First-principles data

WSSe, sheet, -1.5% biaxial strain in its plane
functional: MACE-MPA-0 (machine-learned potential)
energy difference ΔE with respect to the unstrained lattice: 6.222 meV/atom
mean normal membrane stress (tension positive): -2.250 N/m

Sr2ZrSnO6 (Pmna)
functional: HSE06@PBE
computed electronic band gap: 4.11 eV

Ga3As2Sb (Imm2)
functional: PET-OMat-S (machine-learned potential)
atomic volume: 25.8 A^3/atom

PbSn (R-3m)
functional: PBE
atomic volume: 30.1 A^3/atom

ordered Mg0.5Zn0.5SnO3 (R3), (0001) plane strained biaxially by +3.6%, remaining dimensions unchanged
functional: PBEsol
remark: doubtful
energy difference ΔE with respect to the unstrained lattice: 34.88 meV/atom

ordered In0.4Ga0.2Al0.4P (Cm), biaxial ε∥ = -1%, (001) plane
functional: PBE
atomic volume: 22.6 A^3/atom

Ce3ZrO8 (C2/m), +1.5% biaxial strain in the (100) plane
functional: PBEsol
atomic volume: 12.7 A^3/atom

ordered W0.375Mo0.625 (C2), biaxial ε∥ = -1.2%, (001) plane
functional: EAM (force field)
atomic volume: 15.6 A^3/atom

RbAu5 (P6/mmm), sheared by +3.6% between the [1-100] and [11-20] axes
functional: vdW-DF-cx
electronic density of states near the Fermi level (within about 0.2 eV): 0.207 states/eV per atom

Au3Pd2Cu2Al2 (P3m1), uniaxial strain ε = -0.75% along [0001]
functional: SevenNet-0 (machine-learned potential)
energy difference ΔE with respect to the unstrained lattice: 0.246 meV/atom
uniaxial stress (tension positive): -0.681 GPa

Rb2NiTe2 (Immm), uniaxial strain ε = +2% along [010]
functional: PBE
longest Rb bond length in the first coordination shell: 4.747 Å
average lateral strain: -0.416 %

EuTiO3 (Pm-3m), at 6 GPa
functional: PBEsol
atomic volume: 11.3 A^3/atom
measured: EuTiO3 (Pm-3m) at ambient pressure: volume = 11.91 Å³/atom (diffraction)

Na2SiMoO6 (R-3)
functional: PET-OMAD-S (machine-learned potential)
lowest zone-center optical phonon frequency (negative if imaginary): 87.26 cm-1

EuTiSi2O7 (Cmcm)
functional: PBE+U
highest spin moment of any atom: 6.740 μ_B

Mo6SbTe8 (R-3)
functional: PBEsol
calculated density: 7.932 g/cm^3
average nearest-neighbour interatomic distance: 2.716 Å
lattice parameter a: 10.01 Å
lattice constant c: 12.44 Å
average Te-site bond length (4 nearest neighbors): 2.784 Å

AgCu2Au (P3m1), biaxial ε∥ = +2.4%, (10-10) plane
functional: revPBE
remark: doubtful
energy difference ΔE with respect to the unstrained lattice: 7.095 meV/atom

CuCrNbO4 (C2221)
functional: PBE+U
lattice parameter a: 7.732 Å
unit-cell parameter b: 9.216 Å
lattice constant c: 12.57 Å

ordered PbZr0.5Hf0.5O3 (Amm2)
functional: SevenNet-l3i5 (machine-learned potential)
ΔHf: -2.50 eV per atom

MgO2 (R-3m), +1.8% shear strain between [1-100] and [0001]
functional: PET-OMAD-S (machine-learned potential)
energy difference ΔE with respect to the unstrained lattice: 0.651 meV/atom
τ_shear: 1.094 GPa

AlSc3O6 (Cm)
functional: PBEsol
average electron effective mass: 1.54 mₑ

InGa2Al3N6 (P3m1), biaxial ε∥ = -1.6%, (10-10) plane
functional: PBE
lowest zone-center optical phonon frequency (negative if imaginary): 65.98 cm-1
average high-frequency dielectric constant: 5.499
n_avg (long-wavelength limit, mean over directions): 2.345

BaSrCoNiO5 (Pmmm), pressure: 6 GPa
functional: PBE
longest Ba bond length in the first coordination shell: 2.756 Å
volume change: -4.543 %

LiNbMoO6 (R3)
functional: PBE
ε(0): 30.7

ordered WVS1.5Se2.5 (Pm), at the lattice parameters of W2Mo2S3Se5
functional: PBE
remark: doubtful
electronic density of states near the Fermi level (within about 0.4 eV): 0.492 states/eV per atom

MoRu (P-6m2), pressure: 2.5 GPa
functional: PET-OMat-S (machine-learned potential)
atomic volume: 14.6 A^3/atom

Sn2C3Si3 (Cm)
functional: r2SCAN
atomic volume: 15.3 A^3/atom

ordered Zr0.5Ti0.5SnS4 (P2/m), biaxial ε∥ = +0.8%, (001) plane
functional: PBE+D3(BJ)
electronic density of states near the Fermi level (within about 0.4 eV): 0.168 states/eV per atom
energy difference ΔE with respect to the unstrained lattice: 1.068 meV/atom
mean in-plane normal stress in the tension-positive convention: 1.102 GPa

ZrN (Fm-3m), at the lattice parameters of NbN
functional: PBE
electronic density of states near the Fermi level (within about 0.2 eV): 0.298 states/eV per atom
mean Fermi velocity ⟨vF⟩: 11.03 10⁵ m/s
VRH shear modulus G: 196.3 GPa
Hill Young's modulus EH: 506.9 GPa
second-order elastic constant C11: 889.1 GPa
second-order elastic constant C12: 161.6 GPa
measured: unstrained ZrN (Fm-3m): C11 = 471 GPa (295 K, neutron scattering), C12 = 88 GPa (295 K, neutron scattering); unstrained ZrN (cubic rocksalt, Fm-3m): shear modulus = 157 GPa; unstrained ZrN (fcc, Fm-3m): Young's modulus = 510 GPa

La2YAl3O9 (Cmmm), +1.6% biaxial strain in the (001) plane
functional: PBE
longest Al bond length in the first coordination shell: 1.942 Å
out-of-plane strain ε⊥ for the (001) orientation: -1.118 %

ScVNb2O8 (C222)
functional: HSE06
magnetic moment: 0.17 μ_B/atom

Cr2SeTe (Amm2), -0.75% biaxial strain in the (100) plane
functional: PBEsol
atomic volume: 19.2 A^3/atom

ScInYN3 (P-3m1)
functional: LAK
average electron effective mass: 0.44 mₑ